We ran DFT (r2SCAN) on alpha′-gallium sesquisulfide (Cc) (+2.4% biaxial strain in the (001) plane) and found that its volume is 23 Å³ per atom. Experimentally, unstrained Ga2S3 (Cc) has a volume of 21.34 Å³/atom (294 K, diffraction).